At the PBE0 level, TiSiO4 (Pmc21) shows a theoretical smallest direct gap of 5.995 eV.
At the DFT-PBE level, Sc4AlInN6 (C2/m) (+0.5% uniaxial strain along [010]) shows a theoretical smallest direct gap of 1.645 eV.
At the PBE+D3(BJ) level, W3MoS7Se (No. 156) (-0.5% axial strain in the [1-100] direction) shows a theoretical smallest direct gap of 1.544 eV.
At the DFT-PBEsol level, cubic PbZrO3 (initialized in Pm-3m symmetry) shows a theoretical smallest direct gap of 2.328 eV.
At the SCC-DFTB (tight binding) level, R8 Si (R-3) (at 2.5 GPa) shows a theoretical smallest direct gap of 0.913 eV. When Si (Fd-3m) at ambient pressure is measured, the smallest direct gap is 3.4 eV (300 K).
According to DFT (LDA), InGaP2 (P3m1) (-1.6% biaxial strain in the (0001) plane) has a theoretical smallest direct gap of 0.383 eV. When unstrained Ga0.5In0.5P (alloy, F-43m) is measured, the band gap is 1.9 eV (298 K, direct, disordered, lattice-matched to GaAs, spectroscopic ellipsometry).
According to DFT-PBE, Li4OS (No. 215) has a theoretical smallest direct gap of 2.986 eV.
At the DFT-HSE06 level, Pb2Zn2STe3 (Pm) shows a theoretical smallest direct gap of 0.766 eV.
At the DFT-PBE level, W3MoO12 (R-3) shows a theoretical smallest direct gap of 0.412 eV.
According to DFT (LDA), LiBiO2 (P4mm) has a theoretical smallest direct gap of 1.651 eV.
According to PBEsol+D3(BJ), InPS4 (I-4) (at 3 GPa) has a theoretical smallest direct gap of 2.330 eV. When InPS4 (I-4) at ambient pressure is measured, the band gap is 3.44 eV.
At the GW (G0W0@PBE) level, K2NaCl3 (P-3m1) (-1.2% biaxial strain in the (0001) plane) shows a theoretical smallest direct gap of 7.912 eV.
According to DFT-r2SCAN, chalcopyrite ZnSiP2 (I-42d) has a theoretical smallest direct gap of 1.537 eV. Experiment gives it a smallest direct gap of 2.96 eV (298 K).
At the HSE06@PBE level, InAl2As3 (Cm) shows a theoretical smallest direct gap of 1.827 eV.
At the r2SCAN+D3(BJ)-ATM level, Al2S2Se (No. 164) shows a theoretical smallest direct gap of 1.080 eV.
According to HSE06@PBE, Sb2Se2Te (No. 166) (-1% (0001) biaxial strain) has a theoretical smallest direct gap of 0.460 eV.
At the WC level, WMo3S8 (P-6m2) (-1.5% uniaxial strain along [11-20]) shows a theoretical smallest direct gap of 1.632 eV.
According to AM05, Y2OTe2 (No. 187) (uniaxially strained by +2% along [0001], zero transverse strain) has a theoretical smallest direct gap of 0.563 eV.
At the DFT-PBEsol level, AlTaO4 (P2/c) shows a theoretical smallest direct gap of 3.853 eV.
At the PBE+D3(BJ) level, Bi3SbTe6 (No. 160) (-2.4% (0001) biaxial strain) shows a theoretical smallest direct gap of 0.289 eV.
According to DFT-PBEsol, Y2VPO8 (No. 119) ((001) in-plane biaxial strain of -3%, no out-of-plane cell relaxation) has a theoretical smallest direct gap of 3.098 eV.
According to revPBE, YScInN3 (No. 156) (+1.5% (0001) biaxial strain) has a theoretical smallest direct gap of 2.144 eV.
At the TASK level, Sb6S2Se3Te4 (No. 8) shows a theoretical smallest direct gap of 0.316 eV.
At the DFT (LDA) level, Pb3CdS4 (No. 166) (+3% (0001) biaxial strain) shows a theoretical smallest direct gap of 0.280 eV.